We ran GGA-PBE on In replacing Pt (InPt) in a sheet of PtSe₂ (25% In-doped) and found that its theoretical largest energy gap near the Fermi level is 0.844 eV and its theoretical HOMO-LUMO gap is 0.000 eV.
When a RuIr(112̄0) slab in R3̄m (film 4.1 angstroms in thickness) is calculated with GGA-PBE, the surface energy per unit area is 2.82 J m⁻².
When a neutral Te vacancy (3-fold site) in a sheet of Bi2Te3 (35-atom cell) is calculated with r²SCAN+D4, the EA is 4.37 eV.
When a CaN₂(100) slab in I4/mmm (film 3.5 angstroms in thickness) is calculated with DFT-LDA (remark: doubtful: it includes the strain energy of another functional's geometry), the surface energy per unit area is 0.76 J m⁻².
We ran GGA-PBEsol on Ti₂C in I4₁/amd and found that its lattice parameter along the a axis is 6.048 Å and its unit-cell edge length c is 8.534 Å.
When Sn substituting for In (4-fold site) in InAlO3 in Cm (16.7% Sn) is calculated with GGA-PBEsol, the lattice parameter along the a axis is 12.08 Å, the b lattice parameter is 3.141 Å, the unit-cell edge length c is 5.951 Å, the ⟨d_NN⟩ (dopant site, 4-fold coordination) is 2.042 Å and the relative variation of the volume per atom is 0.610 %.
When a sheet of MoSTe is calculated with LDA (VWN), the electron effective mass is 0.65 mₑ.
When the (110) surface of anatase HfO2 in I41/amd (7.1 Å film) is calculated with GGA-PBE, the average nearest-neighbor distance is 2.003 Å, the slab thickness d between the centres of the outermost atoms is 5.912 Å and the shortest interatomic contact is 1.947 Å.
We ran DFT-LDA on an Y₂Al₃As₂(001) slab in C2/m (film 21.0 angstroms in thickness) (remark: doubtful: it includes the strain energy of another functional's geometry) and found that its surface energy per unit area is 0.81 J m⁻².
We ran DFT-LDA on a free-standing 2D crystal of PtS₂ in P3̄m1 (1L nanosheet) and found that its theoretical band gap is 1.74 eV. Measurements on PtS2 (P-3m1) find an optical gap of 1.6 eV (nanostructure, 1 layer).
When a neutral C vacancy (site 1 of 2) in Zr2CN in P-3m1 (36-atom cell, from the pure elements) is calculated with GGA-PBEsol (remark: doubtful: it includes the strain energy of another functional's geometry), the defect formation energy is 1.29 eV.
We ran PET-OMat-S (machine-learned potential) on FePSe₃ in R3̄ (remark: doubtful: it includes the strain energy of another functional's geometry) and found that its E_f is -0.12 eV atom⁻¹.
We ran WC on PdS2 in Pbca (remark: doubtful) and found that its N(E) within ~0.4 eV of E_F is 0.290 states/eV per atom.
When Cu substituting for Mg (site 2 of 2) in Mg2GeSiO6 in R3 (1 in 8) is calculated with DFT-LDA, the substitution energy E_sub is 5.55 eV.
We ran revPBE+D3(BJ) on a zinc-blende CdTe(110) slab in F4̄3m (film 7.0 angstroms in thickness) (remark: doubtful: it includes the strain energy of another functional's geometry) and found that its surface energy per unit area is 0.44 J m⁻².
When Sn replacing In (SnIn) (next to 1 S and 3 Te) in In₂Te₂S in Cm (substitution level 1/12) is calculated with PET-OMAD-S (machine-learned potential), the substitution energy E_sub is 0.73 eV.
We ran GGA-PBE on LiPt2Sn in P63/mmc and found that its lattice parameter along the a axis is 4.511 Å and its unit-cell edge length c is 8.202 Å.
When Zr replacing Ta (ZrTa) in Ta₂O₅ in Cmmm (25% Zr-doped) is calculated with GGA-PBEsol, the highest spin magnetic moment among all atomic sites is 0.175 μ_B.
We ran GGA-PBE on a neutral Fe vacancy (VFe) in NiFe in R3̄m (32 atoms per supercell) and found that its mean radial shift ⟨Δr⟩ of the defect's first neighbours (negative if inward) is -0.036 Å and its maximum host-atom displacement is 0.044 Å.
When InBi in F4̄3m is calculated with LAK, the N(E) within ~0.4 eV of E_F is 0.069 states/eV per atom.
We ran PET-OMat-S (machine-learned potential) on MgGeP2 in I-42d and found that its V/N is 22.6 A^3/atom.
We ran PET-OMAD-S (machine-learned potential) on an Ag₂S(010) slab in Cmcm (film 6.9 angstroms in thickness) and found that its surface energy per unit area is 0.21 J m⁻².
When LiPd2Cu in Fm-3m is calculated with GGA-PBE, the N(E) within ~0.4 eV of E_F is 0.482 states/eV per atom.
We ran MACE-MPA-0 (machine-learned potential) on Cs₂H₄AsPO₈ in Pm and found that its ω_max(Γ) of the simulation cell is 2921 cm-1.
We ran PBEsol+D3(BJ) on a free-standing 2D crystal of In₂Ga₄Se₃S₃ (remark: doubtful) and found that its EA is 4.07 eV.
We ran DFT-LDA on a neutral Mg vacancy (VMg) in a sheet of MgNSe₃ (30-atom simulation cell, with respect to the elemental phases) (remark: doubtful: it includes the strain energy of another functional's geometry) and found that its defect formation energy is 3.46 eV.
When In replacing Ge (InGe) in GeSi₂O₆ in C2 (substitution level 1/4) is calculated with PET-OMat-S (machine-learned potential), the substitution energy E_sub is 2.68 eV.
We ran MACE-MPA-0 (machine-learned potential) on an Au₃In₂Ga₄(101̄0) slab in P3̄m1 (film 7.7 angstroms in thickness) and found that its surface energy per unit area is 0.64 J m⁻².
When NiAs-type VP in P6₃/mmc is calculated with r²SCAN, the N(E) within ~0.2 eV of E_F is 0.581 states/eV per atom and the mean magnitude of the group velocity on the Fermi surface is 2.447 10⁵ m/s.
We ran GGA-PBEsol on hexagonal MnCoGe in P63/mmc and found that its N(E) within ~0.2 eV of E_F is 0.774 states/eV per atom, its spin polarisation near the Fermi level is -9.36 % and its highest spin magnetic moment among all atomic sites is 2.791 μ_B. Experimentally, it has an ordered moment of 2.4 μB (hexagonal Ni2In-type, for Mn, NMR).
When Sn substituting for P in In2PAs in R-3m (1 in 7) is calculated with GGA-PBE, the N(E) within ~0.4 eV of E_F is 0.460 states/eV per atom.
When a free-standing 2D crystal of ZrSSe in P3̄m1 (1L nanosheet) is calculated with GGA-PBE (remark: doubtful), the EA is 5.59 eV.